Computed values

PBE gives filled skutterudite Fe4Sb12Sr a net spin moment of 0.12 μ_B/atom.

CHGNet 0.3.0 (machine-learned potential) predicts that orthorhombic Cd2MnO4 (space group Fmmm, no. 69) has a cell volume per atom of 11.9 Å3/atom.

GW (G₀W₀@PBE) predicts that LaTaO4 (space group P2/c) has a calculated lowest direct bandgap of 5.981 eV.

revPBE gives rhombohedral PbSSnTe (space group R3m, no. 160) (biaxially strained by -1.2% in the (11-20) plane) a cell volume per atom of 30.9 Å3/atom.

PBE gives hexagonal S4VW (space group P-6m2, no. 187) a density of states within about 0.2 eV of the Fermi energy of 0.263 states/eV per atom, a spin polarization around the Fermi energy of -43.72 % and a largest local spin magnetic moment μ_spin of 0.936 Bohr magnetons.

vdW-DF-cx predicts that rhombohedral GaO3Sc (space group R32, no. 155) (biaxially strained by -1.2% in the (0001) plane) has a calculated Eg of 3.84 eV.

PBEsol gives tetragonal BaO6RuSrTi (space group I-4m2, no. 119) a density of states within about 0.4 eV of the Fermi energy of 0.307 states/eV per atom, a spin polarization around the Fermi energy of -43.26 % and a largest local spin magnetic moment μ_spin of 1.310 Bohr magnetons.

LAK predicts that tetragonal LiO2V (space group P4/mmm, no. 123) (remark: not the ground state) has a net spin moment of 0.50 μ_B/atom.

PBE predicts that orthorhombic In2SSe (space group Pmn21, no. 31) has an a-axis lattice constant of 4.081 Å, a unit-cell parameter c of 10.87 Å, a mass per unit volume of 5.186 g/cm3 and a nearest-neighbor distance averaged over all atoms of 2.585 Å.

vdW-DF gives monoclinic ClCu4I3 (space group Cm, no. 8) (under an applied pressure of 1 GPa) a me* of 0.22 m0.

SevenNet-l3i5 (machine-learned potential) gives BiInGa2O6 (space group R3) a cell volume per atom of 12.3 Å3/atom.

PBEsol gives tetragonal GaLa2O6Ti (space group P4/mmm, no. 123) (under an applied pressure of 5 GPa) a density of states at the Fermi energy of 0.350 states/eV per atom and a largest local spin magnetic moment μ_spin of 0.310 Bohr magnetons.

WC gives V2Ni (space group Fm-3m) (at 12 GPa) a density of states within about 0.2 eV of the Fermi energy of 1.747 states/eV per atom and an avg. Fermi velocity vF of 2.529 10⁵ m/s.

PW91 gives InB2P3 (space group Cmcm) a density of states within about 0.4 eV of the Fermi energy of 0.159 states/eV per atom.

PBE predicts that orthorhombic Al3In2P5 (space group Imm2, no. 44) has a hole eff. mass (directional harmonic avg.) of 0.423 m0.

BLYP predicts that tetragonal Al2CoPt (space group P4/mmm, no. 123) (lattice parameters set to CoNiAl2 values) has a calculated Eg of 0.00 eV.

PBEsol predicts that rhombohedral BInPSb (space group R3m, no. 160) (lattice parameters set to InBPAs values) has a K0 of 124 GPa.

In the lab, Ti (Im-3m) shows a volume of 17.68 Å³/atom (298 K, diffraction). SevenNet-0 (machine-learned potential) predicts that body-centered cubic Ti has a cell volume per atom of 17.2 Å3/atom.

PBE gives rhombohedral Ga2InO6Sc (space group R3, no. 146) (+1.5% biaxial (0001) strain at constant perpendicular cell length) a me* of 0.28 m0.

PBE gives Pb4SnS5 (space group I4/mmm) a cell volume per atom of 26.5 Å3/atom.

PBEsol gives orthorhombic AsNSr3 (space group Pnma, no. 62) a mass per unit volume of 4.530 g/cm3, a nearest-neighbor distance averaged over all atoms of 2.691 Å, an a-axis lattice constant of 7.201 Å, a cell parameter along the b axis of 10.11 Å, a unit-cell parameter c of 7.085 Å and a mean Sr-site bond distance (CN = 2) of 2.581 Å.

PBEsol gives orthorhombic Al3Mg (space group Cmmm, no. 65) (biaxially strained by -3% in the (001) plane) (remark: without LO-TO splitting) a highest-frequency Γ mode without LO–TO splitting of 363 cm-1.

LDA gives cubic perovskite CsF3Mg a cell volume per atom of 13.8 Å3/atom.

r²SCAN+rVV10 gives trigonal C2SiSn (space group P3m1, no. 156) (P3m1-type order, 12% pairs of dissimilar atoms) (remark: doubtful: it includes the strain energy of another functional's geometry) an E_form of 0.35 eV atom⁻¹.